Formula & Space group & System & Method & Result & measured \\
\hline
Ag₂F₇Hf & Cmcm & - & DFT (r2SCAN) & magnetic moment 0.00 μB per atom & - \\
Li4NiSi2O7 & Cc & - & r2SCAN+U & free path beyond which half of the heat is carried at 300 K by the Boltzmann equation in r2SCAN+U 32.9 nm; share of the heat-carrying phonons' scattering that is by four-phonon collisions at 300 K by the Boltzmann equation in r2SCAN+U 4.9 % & - \\
Al₃RhSc₄ & Im3̄m & spin-orbit: if heavy & isotropic Eliashberg theory in r2SCAN & superconducting temperature by isotropic Eliashberg theory 0.0 K & - \\
As₃Be₂PSi₂ & C2 & - & PBEsol, with HSE06's band energies & acoustic phonons' share of the electrons' resistance, to the nearest 5% 25 %; momentum relaxation time of electrons 140 fs; electron mobility from full matrix elements, along the best axis 900 cm²/(V s); size of the Seebeck coefficient with 10¹⁸ electrons per cm³, by that model 360 μV/K; electrons' density-of-states mass on HSE06's bands 0.49 mₑ; weighted electron mobility, the mobility times the density-of-states mass to the power 3/2 200 cm²/(V s) & - \\
AgF₆Pt & P1̄ & - & DFT (r2SCAN) & density 6.35 g/cm³; energy above competing phases -80 meV/atom; cohesive energy 3.21 eV/atom & - \\
cristobalite-type BPO4 & I-4 & - & hybrid DFT (HSE06) & computed least direct gap 9.70 eV & - \\
Cl₂Sr₂Te & P3̄m1 & - & r2SCAN+rVV10 & lattice thermal conductivity along a at 300 K by the Boltzmann equation in r2SCAN 2.77 W/(m K); lattice thermal conductivity along b at 300 K by the Boltzmann equation in r2SCAN 2.77 W/(m K); lattice thermal conductivity along c at 300 K by the Boltzmann equation in r2SCAN 3.12 W/(m K); free path beyond which half of the heat is carried at 300 K by the Boltzmann equation in r2SCAN 15.5 nm; mean lattice thermal conductivity with one isotope of each element at 300 K by the Boltzmann equation in r2SCAN 2.92 W/(m K); share of the heat-carrying phonons' scattering that is by four-phonon collisions at 300 K by the Boltzmann equation in r2SCAN 9.6 % & - \\
(101̄0) hexagonal BaSe₃Ti surface & - & - & r2SCAN+rVV10 & surface energy 0.39 J/m² & - \\
SrGeTeO6 & P312 & - & DFT (PBEsol) & volume 13.5 Å³ per atom & volume = 13.34 Å³/atom (diffraction) \\
CuPS & Pnma & - & r2SCAN+rVV10 & density 4.10 g/cm³; energy above competing phases 4 meV/atom; cohesive energy 3.88 eV/atom & - \\
In2Zr3Te6 & C2/m & no spin & DFT (r2SCAN) & volume 31.7 Å³ per atom & - \\
Al₃TiY₂ & R3̄m & - & DFT (r2SCAN) & volume 21.0 Å³ per atom & - \\
wurtzite CdO & - & - & hybrid DFT (HSE06) & lattice thermal conductivity in its best direction at 300 K by the Boltzmann equation in HSE06 24.52 W/(m K) & - \\
Mn3OF5 & C2/m & - & DFT (r2SCAN) & density 4.14 g/cm³; energy above competing phases 15 meV/atom; cohesive energy 4.61 eV/atom & - \\
Ag2MnSnS4 & I-4 & - & DFT (r2SCAN) & formation energy -0.53 eV per atom & - \\
antiperovskite La3InN & Pm-3m & - & anisotropic Eliashberg theory in r2SCAN & superconducting temperature by anisotropic Eliashberg theory in r2SCAN, with any correction for spin-orbit coupling 0.0 K & - \\